- Hf2Zr3NbN6 (hafnium zirconium niobium nitride) in P-6m2, no. 187: DFT (LDA) (remark: doubtful: it includes the strain energy of another functional's geometry) energy of formation -2.01 eV per atom
- CsIrTe2 in P-3m1: DFT-PBEsol mean electron mass 0.33 electron masses
- In4NP3 in R3m, no. 160, (0001) in-plane biaxial strain of +1%: DFT-PBEsol volume 23.1 Å³ per atom
- NiAs-type IrSn in P63/mmc, +1.5% biaxial strain in the (11-20) plane: DFT-HSE06 lowest optical phonon at the zone centre (negative if imaginary) 103.2 cm⁻¹
- HfRuIrAl in F-43m, +1% uniaxial strain along [111]: vdW-DF2 (remark: without LO-TO splitting) top optical phonon 243 cm⁻¹
- CaAu2InS4 (calcium gold indium sulfide) in I-42m, no. 121: vdW-DF-cx energy of formation -0.80 eV per atom
- Sr4Ga6O12Te in I-43m, no. 217: LC-ωPBE bulk modulus 84 GPa
- Na2HfBr6 (sodium hafnium bromide) in C2/m, no. 12: DFT-PBEsol static permittivity 8.9
- BaSr2CaSeS3 in Pm, no. 6: optB88-vdW calculated band gap 2.33 eV
- AlS in P63/mmc, at 1.5 GPa: DFT (LDA) lowest optical phonon at the zone centre (negative if imaginary) 41.17 cm⁻¹
- La2PdSi3 (lanthanum palladium silicide) in Pmm2, no. 25, (001) in-plane biaxial strain of +1%: r2SCAN+SOC density of states within about 0.2 eV of the Fermi level 0.384 states/eV per atom
- InTe in Fm-3m, -1% uniaxial strain along [111]: HISS (remark: without LO-TO splitting) top optical phonon 77 cm⁻¹
- Sr3CaSe8 in P2: DFT-HSE06 shortest distance from Se to its first shell of neighbours 2.409 Å, longest distance from Se to its first shell of neighbours 2.415 Å
- Cd2SnGeP4 in I-4, no. 82: DFT-PBEsol lowest optical phonon at the zone centre (negative if imaginary) 57.92 cm⁻¹
- Y4PNS2 in P2/m: DFT-HSE06 (remark: doubtful: it includes the strain energy of another functional's geometry) energy of formation -1.99 eV per atom
- chalcopyrite AgAlS2, (110)-plane biaxial strain: +2.4%, cell clamped out of plane: DFT-PBEsol lowest optical phonon at the zone centre (negative if imaginary) 40.66 cm⁻¹
- CaSF6 in C2: PET-MAD-S 1.6+D3(BJ) (machine-learned potential) (remark: doubtful: it relaxed to a cell whose proportions differ from the given one's by over 8%; without LO-TO splitting) top optical phonon 822 cm⁻¹
- HgSn2ZnTe4 in C2/m: SOGGA volume 27.0 Å³ per atom
- TlTeO3F in P21/m, no. 11: DFT-PBEsol hole mass (harmonic mean over directions) 1.128 m_e, highest zone-centre vibration of the computed cell 749.0 cm⁻¹
- HfNbSiN in R3m, no. 160: DFT-PBEsol elastic Debye temperature 355.4 K
- La2CF2 in P-3m1: rVV10 volume 18.5 Å³ per atom
- Bi2Sb2SeSTe4 in P2/m, no. 10: rVV10 volume 32.5 Å³ per atom
- zircon-type BiVO4, (001) in-plane biaxial strain of -1.6%: DFT-r2SCAN static permittivity 38.6 [expt.: unstrained BiVO4 (C2/c): static permittivity = 68 (polycrystal, microwave measurement at 5 GHz)]
- Mg2Sb2O7 in C2/m: DFT-r2SCAN (remark: without LO-TO splitting) top optical phonon 947 cm⁻¹